We ran B3LYP on BiTaO4 (space group Pnna) (remark: of the electrons alone, at long wavelengths) and found that its refractive index n is 2.21 and its birefringence is 0.0440.
We ran RPBE on LiH (space group Fm-3m) (remark: of the electrons alone, at long wavelengths) and found that its refractive index n is 2.04 and its birefringence is 0.000. Experimentally, it has a refractive index of 1.9 (prism indices at 436-589 nm extrapolated to infinite wavelength).